formula & symmetry & case & functional & remark & result & expt. \\
\hline
Ca₅P₈(10-1) & C2/m & - & r2SCAN+rVV10 & - & surface formation energy 0.78 J/m2 & - \\
Sr₃GaN₃ & P6₃/m & - & HSE06 under pressure (with r2SCAN's cells and pressures) & - & HSE06 volume deformation potential of the minimum direct band gap -1.67 eV & - \\
lithium perchlorate & Pnma & - & the RPA on formation and cohesion (on r2SCAN's orbitals) & - & E_coh (RPA) 2.62 eV per atom; formation energy from exact exchange plus RPA correlation (EXX+RPA) -0.55 eV per atom & formation enthalpy = -380.7 kJ/mol, or -0.6576 eV/atom (298 K) \\
Fe₈Al₃ & R-3m & - & DFT-r2SCAN & - & average volume per atom 12.2 Å³ per atom & - \\
CsSrH₃ & Pm-3m & - & DFT-r2SCAN & the crystal is unstable & H₂ release energy 0.81 eV per molecule & - \\
MnSb4O12 & P1 & - & DFT-HSE06 & - & calculated bandgap energy 3.08 eV & - \\
L21 Ru₂FeSi & - & - & DFT-r2SCAN & - & formation energy from the elements -0.46 eV per atom & - \\
hexagonal dilithium peroxide & P6₃/mmc & - & DFT-HSE06 & - & calculated E_g^dir 4.44 eV & optical gap = 3.0 eV (powder, 295 K, UV/Vis diffuse reflectance) \\
BaSr₂O₃ & P-3m1 & - & DFT-r2SCAN & - & crystallographic density D_x 5.37 g/cm³; energy relative to competing phases 25 meV atom⁻¹ & - \\
low-cristobalite gallium(III) phosphate & - & - & DFT-r2SCAN & - & formation energy from the elements -2.31 eV per atom & GaPO4 (trigonal, P3121): formation enthalpy = -1413 kJ/mol \\
Ba₂LuBiO₆ & R-3 & - & DFT-r2SCAN & - & magnetic moment 0.00 Bohr magnetons per atom & - \\
SrV₃O₇ & Pmmn & - & DFT-HSE06 & - & average volume per atom 13.9 Å³ per atom & volume = 13.48 Å³/atom (315 K, diffraction) \\
HgPtTeO₆ & P-31c & - & r2SCAN+rVV10 & - & shear elastic modulus 38 GPa; Young modulus 105 GPa & - \\
Zr₂AlSb₃ & P-4m2 & - & vdW-DF-cx & - & crystallographic density D_x 7.16 g/cm³; energy relative to competing phases -17 meV atom⁻¹; total density of states (TDOS) at E_F 0.36 per eV per atom & - \\
CaAg₂S₂ & P-3m1 & - & DFT-r2SCAN & - & B_0 66 GPa & - \\
Cu₆ZnSi & P-6m2 & - & DFT-r2SCAN & - & magnetic moment 0.00 Bohr magnetons per atom & - \\
MgSc2S4 & Fd-3m & - & r2SCAN+rVV10 & - & average volume per atom 21.4 Å³ per atom & volume = 21.43 Å³/atom (diffraction) \\
W2Al & P42/mnm & (001) surface & DFT-r2SCAN & - & workfunction 4.19 eV & - \\
LaPdCuSi2 & I-4m2 & (112) surface & DFT-r2SCAN & - & workfunction 3.92 eV & - \\
LiPtAl2 & Fm-3m & - & DFT-PBEsol & - & magnetic moment 0.00 Bohr magnetons per atom & - \\
Y₂ZrN₃ & P-3m1 & - & DFT-r2SCAN & - & magnetic moment 0.00 Bohr magnetons per atom & - \\
copper(II) metasilicate & Pmma & - & r2SCAN+U+rVV10 & - & calculated E_g^dir 2.90 eV & CuSiO3 (dehydrated dioptase, R-3): band gap = 3.52 eV (powder, 300 K, UV-VIS reflectance) \\
Cd₂ZnTe₂Se & P3m1 & - & r2SCAN+rVV10 & - & average volume per atom 30.3 Å³ per atom & - \\
TiMn₆Al₅ & Immm & - & DFT-r2SCAN & - & crystallographic density D_x 5.51 g/cm³; atomisation energy per atom 3.74 eV per atom & - \\